DFT results

| Crystal | Space group | Method | Remark | Result | experimental value |
|---|---|---|---|---|---|
| MoSi<sub>2</sub>N<sub>4</sub> | R3m | r²SCAN+rVV10 | - | compression modulus 132 GPa | - |
| Cu2FeS3 | Imm2 | DFT (r2SCAN) | - | largest atomic magnetic moment 3.33 μ_B; saturation magnetization 0.00 T; modulus of the electron spin polarization P(E<sub>F</sub>) 0.00 %; FM stabilisation energy against the most favourable competing order -39 meV per magnetic atom | - |
| orthorhombic BeSiN2 | Pna21 | an optimally tuned hybrid | - | calculated energy band gap 7.37 eV | - |
| copper magnesium vanadium oxide CuMgV<sub>2</sub>O<sub>6</sub> | P-1 | r²SCAN+U | - | density 4.33 g/cc; energy relative to competing phases 20 meV per atom | - |
| bismuth niobate | Imm2 | DFT (r2SCAN) | - | formation enthalpy -2.19 eV atom⁻¹ | - |
| barium yttrium phosphide Ba<sub>3</sub>Y<sub>2</sub>P<sub>4</sub> | R32 | DFT (r2SCAN) | - | density 4.00 g/cc; energy relative to competing phases 93 meV per atom; E<sub>coh</sub> 4.53 eV atom⁻¹ | - |
| calcium aluminum hafnium oxide CaAl<sub>2</sub>HfO<sub>6</sub> | Pmc2<sub>1</sub> | DFT (r2SCAN) | - | net spin moment 0.00 μB per atom | - |
| Be<sub>2</sub>Sb<sub>2</sub>O<sub>7</sub> | P-1 | DFT (r2SCAN) | - | formation enthalpy -2.01 eV atom⁻¹ | - |
| vanadium iron ruthenium germanide VFeRuGe | F-43m | DFT (r2SCAN) | - | compression modulus 212 GPa | - |
| Nb7C2 | C2/m | DFT (r2SCAN) | - | density 7.99 g/cc; energy relative to competing phases 68 meV per atom; E<sub>coh</sub> 7.02 eV atom⁻¹; N(E<sub>F</sub>) 0.61 per eV per atom | - |
| gallium aluminum nitride Ga<sub>3</sub>AlN<sub>4</sub> | P3m1 | hybrid DFT (HSE06) | - | calculated minimum direct band gap 3.65 eV; density 5.45 g/cc | Ga3AlN4 (alloy, P63mc): band gap = 3.95 eV (film, 106 nm, 300 K, spectroscopic ellipsometry) |
| manganese vanadium nitride MnV<sub>11</sub>N<sub>6</sub> | Cm | DFT (r2SCAN) | - | density 6.23 g/cc; energy relative to competing phases 39 meV per atom; E<sub>coh</sub> 5.65 eV atom⁻¹; N(E<sub>F</sub>) 0.54 per eV per atom | - |
| PdGaAl intermetallic | F-43m | DFT (r2SCAN) | - | net spin moment 0.00 μB per atom | - |
| chromium gallium carbide | P6<sub>3</sub>/mmc | DFT (r2SCAN) | - | compression modulus 145 GPa | bulk modulus = 188 GPa (powder, synchrotron XRD in a diamond anvil cell to 50 GPa) |
| MnOs | Pm-3m | DFT (r2SCAN) | the magnetic order is undecided | net spin moment 1.51 μB per atom | - |
| antimony arsenide | C2/m | r²SCAN+rVV10 | - | V/N 27.3 Å³ per atom | SbAs (R-3m): volume = 25.35 Å³/atom (diffraction) |